First-principles data

rhombohedral GeTe, +1.5% uniaxial deformation along [11-20]
functional: PBE0@PBE
calculated min. direct gap: 1.236 eV

alpha-LiH₂N
functional: HSE06
calculated min. direct gap: 5.146 eV

GaYO₃ (No. 167), keeping the GaInO₃ lattice
functional: r2SCAN
calculated min. direct gap: 4.873 eV

B₂NAs (No. 35)
functional: HSE06@PBE
calculated min. direct gap: 1.263 eV

2H-SiC, +2.4% uniaxial deformation along [1-100]
functional: PBEsol
calculated min. direct gap: 3.657 eV
measured: unstrained SiC (cubic, F-43m): smallest direct gap 6.0 eV (300 K)

Mg₅ZnSe₆ (No. 123)
functional: PBE+D3
calculated min. direct gap: 1.095 eV

In₆Ga₂Se₅S₃ (No. 6)
functional: LDA
calculated min. direct gap: 0.473 eV

Cs₂HgF₄ (No. 139), biaxial ε∥ = +3%, (001) plane
functional: PBE
calculated min. direct gap: 3.676 eV

spinel CdCr₂S₄, AFM, alternating (001) planes
functional: PBEsol
calculated min. direct gap: 0.999 eV

Cd2Nb2O7 (Fd-3m)
functional: PBEsol
calculated min. direct gap: 2.327 eV

ordered In₀.₅Ga₀.₅N (No. 156), keeping the InAlN₂ lattice
functional: GW (G0W0 from PBE)
calculated min. direct gap: 1.048 eV
measured: In0.5Ga0.5N (alloy, wurtzite, P63mc): band gap 1.75 eV (film, 295 K, optical absorption)

ordered Ga₀.₁₂₅Al₀.₈₇₅N (No. 156), pressure: 1.5 GPa
functional: PBE0@PBE
calculated min. direct gap: 5.418 eV

ordered Mg₀.₅Cd₀.₅Te (No. 156), biaxial ε∥ = +1.5%, (0001) plane
functional: HSE06@PBE
calculated min. direct gap: 2.011 eV

GeBi₂Te₄, 2D sheet, +2% in-plane biaxial strain
functional: HSEsol
calculated min. direct gap: 0.804 eV

CdZnS2 (R3m)
functional: PBEsol
calculated min. direct gap: 1.265 eV

alpha-cristobalite SiO₂ (No. 92), +2% [110] uniaxial strain, lateral dimensions fixed
functional: revTPSS
calculated min. direct gap: 5.811 eV
measured: unstrained SiO2 (P42/mnm): optical gap 8.75 eV (single crystal, 290 K, optical absorption threshold)

Sn₂ZrTiO₆ (No. 225)
functional: rSCAN
calculated min. direct gap: 2.135 eV

ordered Ge₀.₅Si₂.₅N₄ (No. 6), biaxial ε∥ = -3%, (010) plane
functional: HSE06+D3(BJ)
calculated min. direct gap: 5.525 eV

LaBiAl2O6 (P42/mcm), -3% biaxial strain in the (001) plane
functional: LDA
calculated min. direct gap: 2.706 eV

ScAlN2 (P4/mmm), at 3 GPa
functional: GW (G0W0 from PBE)
calculated min. direct gap: 1.728 eV

Pb2ZrTiO6 (P4mm), -0.5% uniaxial strain along [110]
functional: GLLB-SC
calculated min. direct gap: 4.543 eV

SiSe₂ (No. 122), keeping the SiS₂ lattice
functional: PBE
calculated min. direct gap: 1.838 eV

BaCu₂Se₂ (No. 139)
functional: WC
calculated min. direct gap: 0.376 eV
measured: BaCu2Se2 (Pnma): band gap 1.63 eV (diffuse reflectance)

TaO2F (P42/mmc), -3% biaxial strain in the (001) plane
functional: HSE06@PBE
calculated min. direct gap: 4.475 eV
measured: unstrained TaO2F (perovskite-type with empty A site, Pm-3m): band gap 4.1 eV (powder, diffuse reflectance)